Simulation summary

DFT-PBEsol predicts that orthorhombic platinum nickel silicide (PtNi5Si3) (Amm2, no. 38) has a ρ_calc of 9.132 g/cm^3, a mean nearest-neighbour distance of 2.286 angstrom and a distance from platinum to the closest atom in its first coordination shell of 2.348 angstrom. SevenNet-l3i5 (machine-learned potential) gives orthorhombic ordered Pd2Ge0.5Si0.5 (Pmc21, no. 26) a bulk modulus B of 154 GPa. GFN1-xTB (tight binding) gives hexagonal indium(III) nitride (InN) (P63/mmc, no. 194) an average volume per atom of 15.2 Å3/atom. In experiments on InN (P63mc), the volume is 15.39 Å³/atom (diffraction). DFT-PBEsol predicts that K3Ta2NbO9 (P4/mmm) (+6.75% shear strain between [100] and [001]) (remark: without LO-TO splitting) has a top zone-centre optical mode of 824 cm-1. WC gives cubic cesium ruthenium oxide (CsRu2O6) (Fd-3m, no. 227) a density of electronic states g(E) within roughly 0.4 eV on either side of the Fermi level of 0.743 states/eV per atom. DFT-PBEsol predicts that Cd2ZnS2Se (Imm2) (+2% uniaxial strain along [100]) has a conduction-band effective mass of 0.10 m_e. PET-OMat-S (machine-learned potential) gives Sr2Zr2Bi3Cl3 (Amm2) a lowest zone-center optical phonon frequency (negative if imaginary) of -59.38 cm-1. DFT-PBEsol gives hexagonal Ti2SC (P63/mmc, no. 194) a density of electronic states g(E) within roughly 0.2 eV on either side of the Fermi level of 0.247 states/eV per atom. DFT-PBEsol predicts that rhombohedral lanthanum bismuth iron oxide (LaBi2FeO6) (R3, no. 146) has a unit cell dimension a of 5.910 angstrom, a c lattice constant of 14.57 angstrom, a ρ_calc of 8.011 g/cm^3 and a mean nearest-neighbour distance of 2.140 angstrom. PET-OMAD-S (machine-learned potential) gives hexagonal tantalum lead sulfide (TaPbS2) (P63/mmc, no. 194) an average volume per atom of 21.3 Å3/atom. vdW-DF2 predicts that rhombohedral carbon (C) (R-3m, no. 166) (-1.2% (0001) biaxial strain) has a strain energy of 9.391 meV/atom and an average in-plane normal stress (+ tensile, − compressive) of -14.33 GPa. HSE06@PBE gives tetragonal ordered Zr0.5Hf0.5O2 (P-4m2, no. 115) (-2% (001) biaxial strain) a calculated minimum direct band gap of 6.476 eV. RPBE gives TaNbC2 (P-3m1) (remark: doubtful: it includes the strain energy of another functional's geometry) a ΔHf of -0.64 eV atom⁻¹. DFT-r2SCAN gives orthorhombic ordered Hf0.5Zr0.5N (Pmmn, no. 59) (remark: doubtful: it includes the strain energy of another functional's geometry) a ΔHf of -1.96 eV atom⁻¹. DFT-PBEsol predicts that trigonal Hf2As2S (P-3m1, no. 164) has a ρ_calc of 8.462 g/cm^3, a mean nearest-neighbour distance of 2.612 angstrom, a unit cell dimension a of 3.662 angstrom, a c lattice constant of 9.108 angstrom and a mean distance between the arsenic site and the 4 closest atoms of 2.836 angstrom. SCAN gives tetragonal lanthanum aluminum germanide (LaAlGe) (I41md, no. 109) (remark: doubtful) a density of electronic states g(E) within roughly 0.2 eV on either side of the Fermi level of 0.198 states/eV per atom.